Calculated properties

BaEuO2 (10-11) (R-3m)
functional: r²SCAN
work function: 2.66 eV

ScNb5C6 (C2/m), (10-1) surface
functional: r²SCAN
work function: 3.51 eV

Y2NiN (130) (Cmcm), ISPIN = 1
functional: r²SCAN
work function: 3.59 eV

Y2ON (10-14) (R-3m)
functional: r²SCAN
work function: 2.56 eV

Ni2AlSi (P63/mmc), (10-13) surface, no spin
functional: r²SCAN
work function: 4.77 eV

TaN (tantalum(III) nitride) (P63/mmc), (10-11) surface
functional: r²SCAN
work function: 4.05 eV
experiment: TaN (phase not stated): work function 4.3 eV (film, approximate, gate metal)

Ti2BeAl (P4/mmm), (102) surface
functional: r²SCAN
work function: 4.23 eV

ScW2N4 (310) (Pnnm)
functional: r²SCAN
work function: 4.91 eV

CaScO2 (10-14) (R-3m)
functional: r²SCAN
work function: 3.10 eV

Co5Rh6Ge (20-21) (P-3m1)
functional: r²SCAN
work function: 4.91 eV

Ca2Y3Ge3 (0001) (P63/mcm)
functional: r²SCAN
work function: 2.54 eV

Th2Ni2Bi (211) (P4/mbm), ISPIN = 1
functional: r²SCAN
work function: 3.33 eV

Ca2Pd9Hg (110) (P4/mmm)
functional: r²SCAN
work function: 4.00 eV

LaTe3 (lanthanum tritelluride) (P21/m), (001) surface
functional: vdW-DF-cx
work function: 5.60 eV
experiment: LaTe3 (Cmcm): work function 4.7 eV (film, 20 nm, (010) face, Kelvin probe force microscopy immediately after exfoliation)

Mg17Cd12 (I-43m), (310) surface
functional: r²SCAN
work function: 3.75 eV

YNbN2 (0001) (P63/mmc)
functional: r²SCAN
work function: 3.45 eV

Ni2Ga2Ge (01-13) (P-3m1), ISPIN = 1
functional: r²SCAN
work function: 4.64 eV

CaCu4Zn5In2 (201) (P4/mbm)
functional: r²SCAN
work function: 3.67 eV

MgPt3 (Pm-3m), (221) surface
functional: r²SCAN
work function: 4.65 eV

V4Mo3Tc (213) (I4/mmm)
functional: r²SCAN
work function: 3.97 eV

YPd2 (Fd-3m), (311) surface
functional: r²SCAN
work function: 3.71 eV

Pt6CuPb (211) (Fm-3m)
functional: r2SCAN+rVV10
work function: 4.69 eV

Ta2Zn2N (01-11) (P-3m1)
functional: r²SCAN
work function: 4.00 eV

Ta3VP4 (P63/mmc), (10-18) surface
functional: r²SCAN
work function: 4.30 eV